SCAN gives MgMnO₂ [C2/m, #12] a largest local spin magnetic moment μ_spin of 4.493 μB.
PBE gives the (1 0 0) surface of Cu₂TlTe₂ [I4/mmm, #139] (slab thickness = 7.8 Å) a density of states N(E) averaged over approximately EF ± 0.2 eV of 0.513 states/eV per atom.
r²SCAN predicts that the (1 1 0) surface of sphalerite-type cadmium telluride (slab thickness = 13.8 Å) has an E_vac − E_VBM of 5.5 eV. Measurements on it find an ionisation energy of 5.78 eV ((110) face).
rev-vdW-DF2 predicts that a 2D sheet of SnBiSbTe₄ [R3m, #160] (1 monolayer) has a calculated band gap Eg of 0.7 eV.
CHGNet 0.3.0 (machine-learned potential) gives the (111) surface of Ni [Fm-3m] (8.0 Å film) a γ_surf of 1.7 J/m2. Measurements on Ni (Fm-3m) find a mean surface energy of 1.9 J/m² (solid-vapour, near melting point).
PBE gives the (10-10) surface of TiCrP [P-62m] (11.1 Å film) (remark: doubtful) a density of states N(E) averaged over approximately EF ± 0.2 eV of 0.815 states/eV per atom.
HSE06 gives the (11-20) surface of InGaSb2 [P3m1] (8.9 Å film) an E_vac − E_VBM of 5.1 eV.
PBEsol predicts that a neutral O vacancy (site 3 of 3) in Ru3IrO8 [C2/m] (24-atom cell) has an average outward displacement of the defect's nearest neighbors of -0.084 Å and a maximum host-atom displacement of 0.157 Å.